Calculated properties

Within DFT-r2SCAN, InAl3P4 (Amm2) is found to have a mass per unit volume of 3.060 g/cc, a mean nearest-neighbour distance of 2.386 angstrom, a lattice parameter a of 3.943 angstrom, a unit-cell edge length b of 7.890 angstrom, a c of 11.15 angstrom and a mean separation ⟨d⟩ between phosphorus and its 4 closest neighbors of 2.416 angstrom. Within DFT-PBEsol, Sn6SiGe (P-4m2) (2/2 superlattice) is found to have a mass per unit volume of 5.406 g/cc, a mean nearest-neighbour distance of 2.694 angstrom, a lattice parameter a of 4.447 angstrom, a c of 25.26 angstrom, a mean separation ⟨d⟩ between silicon and its 4 closest neighbors of 2.644 angstrom and a mean separation ⟨d⟩ between germanium and its 4 closest neighbors of 2.676 angstrom. Ba2SnPbAs2I2 (Pmm2) (2/2 superlattice) was studied in DFT-PBE, where its mass per unit volume equals 4.080 g/cc, its mean nearest-neighbour distance equals 3.040 angstrom, its lattice parameter a equals 4.438 angstrom, its unit-cell edge length b equals 5.462 angstrom, its c equals 33.73 angstrom and its mean separation ⟨d⟩ between lead and its 2 closest neighbors equals 2.824 angstrom. Within DFT-PBE, In2SbAs (P3m1) (3/3 superlattice) is found to have a mass per unit volume of 5.358 g/cc, a mean nearest-neighbour distance of 2.750 angstrom, a lattice parameter a of 4.527 angstrom, a c of 22.34 angstrom, a mean separation ⟨d⟩ between antimony and its 4 closest neighbors of 2.834 angstrom and a mean separation ⟨d⟩ between arsenic and its 4 closest neighbors of 2.727 angstrom. Ti4CoNiCu2 (P2_1/m) (2/2 superlattice) was studied in DFT-PBE, where its mass per unit volume equals 6.461 g/cc, its mean nearest-neighbour distance equals 2.544 angstrom, its lattice parameter a equals 6.150 angstrom, its unit-cell edge length b equals 3.081 angstrom, its c equals 11.83 angstrom and its lattice angle β of the conventional cell equals 90.29 °. Within DFT-PBE, ZrTiCr2N4 (P4/mmm) (2 + 2 superlattice) is found to have a mass per unit volume of 6.144 g/cc, a mean nearest-neighbour distance of 2.101 angstrom, a lattice parameter a of 3.071 angstrom, a c of 17.14 angstrom, a mean separation ⟨d⟩ between titanium and its 6 closest neighbors of 2.136 angstrom and a mean separation ⟨d⟩ between zirconium and its 6 closest neighbors of 2.188 angstrom. cubic Laves phase SrPd2 (Fd-3m) was studied in DFT-r2SCAN, where its mass per unit volume equals 8.192 g/cc, its mean nearest-neighbour distance equals 2.942 angstrom, its lattice parameter a equals 7.869 angstrom and its mean separation ⟨d⟩ between palladium and its 6 closest neighbors equals 2.782 angstrom. Measurements on it find a density of 8.474 g/cm³ (Cu2Mg type (C15)) and a = 7.826 Å (powder). Within DFT-PBE, Pb4C2SnGe (P3m1) (2/2 superlattice) is found to have a mass per unit volume of 8.434 g/cc, a mean nearest-neighbour distance of 2.484 angstrom, a lattice parameter a of 3.681 angstrom, a c of 35.03 angstrom, a mean separation ⟨d⟩ between germanium and its 4 closest neighbors of 3.083 angstrom and a mean separation ⟨d⟩ between tin and its 4 closest neighbors of 3.393 angstrom. LaLuTa2O8 (P-1) (2/2 superlattice) was studied in DFT-PBE, where its mass per unit volume equals 8.553 g/cc, its mean nearest-neighbour distance equals 1.978 angstrom, its lattice parameter a equals 6.639 angstrom, its unit-cell edge length b equals 6.641 angstrom, its c equals 7.829 angstrom and its mean separation ⟨d⟩ between lutetium and its 8 closest neighbors equals 2.355 angstrom. ZnSnSbAs (P-4) (2 + 2 superlattice) was studied in DFT-r2SCAN, where its mass per unit volume equals 5.574 g/cc, its mean nearest-neighbour distance equals 2.582 angstrom, its lattice parameter a equals 6.095 angstrom, its c equals 12.21 angstrom, its mean separation ⟨d⟩ between antimony and its 4 closest neighbors equals 2.714 angstrom and its mean separation ⟨d⟩ between arsenic and its 4 closest neighbors equals 2.579 angstrom. Within DFT-r2SCAN, NaAgO (Pmmm) (1/1 superlattice) is found to have a mass per unit volume of 5.304 g/cc, a mean nearest-neighbour distance of 2.156 angstrom, a lattice parameter a of 3.341 angstrom, a unit-cell edge length b of 3.355 angstrom, a c of 4.102 angstrom and a mean separation ⟨d⟩ between silver and its 2 closest neighbors of 2.051 angstrom. Within DFT-PBEsol, MnCoPt3Ni3 (Pmmm) (2 + 2 superlattice) is found to have a mass per unit volume of 14.50 g/cc, a mean nearest-neighbour distance of 2.557 angstrom, a lattice parameter a of 3.632 angstrom, a unit-cell edge length b of 3.712 angstrom, a c of 14.87 angstrom and a mean separation ⟨d⟩ between manganese and its 12 closest neighbors of 2.619 angstrom. PdPtTe2Se2 (P3m1) (2/2 superlattice) was studied in DFT-PBEsol, where its mass per unit volume equals 9.138 g/cc, its mean nearest-neighbour distance equals 2.598 angstrom, its lattice parameter a equals 3.909 angstrom, its c equals 19.62 angstrom, its mean separation ⟨d⟩ between palladium and its 6 closest neighbors equals 2.611 angstrom and its mean separation ⟨d⟩ between platinum and its 6 closest neighbors equals 2.611 angstrom. cubic SrTiO3 (Pm-3m) was studied in DFT-PBEsol, where its mass per unit volume equals 5.152 g/cc, its mean nearest-neighbour distance equals 2.109 angstrom, its lattice parameter a equals 3.896 angstrom and its mean separation ⟨d⟩ between strontium and its 12 closest neighbors equals 2.755 angstrom. Measurements on it find a density of 5.12 g/cm³ (perovskite, from unit-cell volume) and a = 3.904 Å (cubic perovskite). CdHgZn2S4 (P3m1) (2/2 superlattice) was studied in DFT-PBEsol, where its mass per unit volume equals 5.391 g/cc, its mean nearest-neighbour distance equals 2.375 angstrom, its lattice parameter a equals 3.940 angstrom, its c equals 26.21 angstrom, its mean separation ⟨d⟩ between cadmium and its 4 closest neighbors equals 2.488 angstrom and its mean separation ⟨d⟩ between mercury and its 4 closest neighbors equals 2.516 angstrom. Within DFT-PBEsol, Fe2MnCoPd2Ni2 (Pmmm) (2 + 2 superlattice) is found to have a mass per unit volume of 9.621 g/cc, a mean nearest-neighbour distance of 2.550 angstrom, a lattice parameter a of 3.595 angstrom, a unit-cell edge length b of 3.627 angstrom, a c of 14.71 angstrom and a mean separation ⟨d⟩ between cobalt and its 12 closest neighbors of 2.559 angstrom.